## PtNi2Cu5 [Pbam], Ag substituting for Pt, 1 in 4
PBEsol results
substitution energy: 0.83 eV

## NbVO5 [P2_1/m], (010)-oriented surface, 7.4 Å thin film
PBEsol results
computed min. direct gap: 1.922 eV

## Ta3C2 [R-3c], (0001) surface, 9.9 Å film
r²SCAN results
density of states within about 0.2 eV of the Fermi energy: 0.602 states/eV per atom

## VMoMnFeAl [R3m], Ga atom occupying an Al lattice site, on 1 of 7 sublattice sites
rMS-RPBEl results
remark: doubtful: it includes the strain energy of another functional's geometry
substitution energy: 0.32 eV

## RuPt5Pd4 [P4/mmm], (101)-oriented surface, 10.8 Å thin film
r²SCAN results
computed band gap E_g: 0.00 eV

## SrLiBiTe3 [P2_1/m]
LDA results
computed band gap E_g: 1.08 eV

## HfTa2VC3 [R3m], neutral C monovacancy (next to 6 Ta), pure-element reservoirs, 28-atom supercell
LDA results
remark: doubtful: it includes the strain energy of another functional's geometry
formation energy E_f: 0.59 eV

## Sc2SbSe [P-6m2], (11-20)-oriented surface, 5.9 Å thin film
HSE06 results
density of states within about 0.2 eV of the Fermi energy: 0.340 states/eV per atom

## Ge-III
r²SCAN results
atomic volume: 20.9 Å^3/atom
experiment: volume 20.45 Å³/atom (diffraction)

## CoNiCuSi [F-43m]
HISS results
remark: doubtful
maximum atom-resolved spin moment: 1.757 μB

## V3RhPt4 [Amm2]
PBEsol results
density of states within about 0.4 eV of the Fermi energy: 0.985 states/eV per atom
mixing energy relative to V3Rh5 and V3Pt5 in the Amm2 structure: -36.18 meV atom⁻¹

## WC-type HfS, (11-20)-oriented surface, 10.1 Å thin film
PBEsol results
surface energy per unit area: 2.12 J/m^2

## InAl2As3 [P1], neutral In vacancy (site 2 of 2), 24-atom cell, from the pure elements
TPSS results
remark: doubtful: it includes the strain energy of another functional's geometry
formation energy E_f: 2.84 eV

## Pd4NiIn5 [P4/mmm], (101) surface, 12.6 Å film
PBEsol results
density of states within about 0.2 eV of the Fermi energy: 0.415 states/eV per atom

## Fr3As [P63/mmc]
PET-MAD-S 1.6 (machine-learned potential) results
atomic volume: 53.1 Å^3/atom

## K2HgCl4 [C2/m], (010)-oriented surface, 4.2 Å thin film
TASK results
electron affinity (EA): 2.86 eV

## Li2O [Pnma], Fe substituting for Li (3-fold site), 1 in 16
PBEsol results
substitution energy: 4.56 eV

## Al2PAs [C222], Te substituting for As (site 1 of 2), 1 in 12
LDA results
remark: doubtful: it includes the strain energy of another functional's geometry
substitution energy: 0.90 eV

## HfZr2Rh3, (001) surface slab, film thickness ~15 Å, plane indexed on the ordered lattice, Co replacing the outermost Rh atoms
PBEsol results
computed band gap E_g: 0.00 eV

## Rb2ZrBr6, (111) surface slab, thickness t ≈ 12 Å (ordered-cell indices)
HSE06 results
electron affinity (EA): 3.14 eV

## Cs2AgCoI5Cl [Cm]
SevenNet-l3i5+D3(BJ) (machine-learned potential) results
Voigt–Reuss–Hill shear modulus: 4.74 GPa
E_Hill: 12.72 GPa
highest zone-center phonon frequency of the computed cell: 197.1 1/cm
mixing energy relative to Cs2AgCoCl6 and Cs2AgCoI6 in the P-3m1 structure: 8.370 meV atom⁻¹
VRH Poisson's ratio: 0.342
longitudinal sound speed in the polycrystalline material: 1.982 km s⁻¹

## SrCa2Zn2Ga2 [R-3m]
r²SCAN+SOC results
density of states within about 0.2 eV of the Fermi energy: 0.348 states/eV per atom

## Ba2Se3 [P-1], (010)-oriented surface, 19.6 Å thin film
PBEsol+D3(BJ) results
electron affinity (EA): 2.12 eV

## BaMg3Ga2 [P-1]
AM05 results
density of states within about 0.4 eV of the Fermi energy: 0.471 states/eV per atom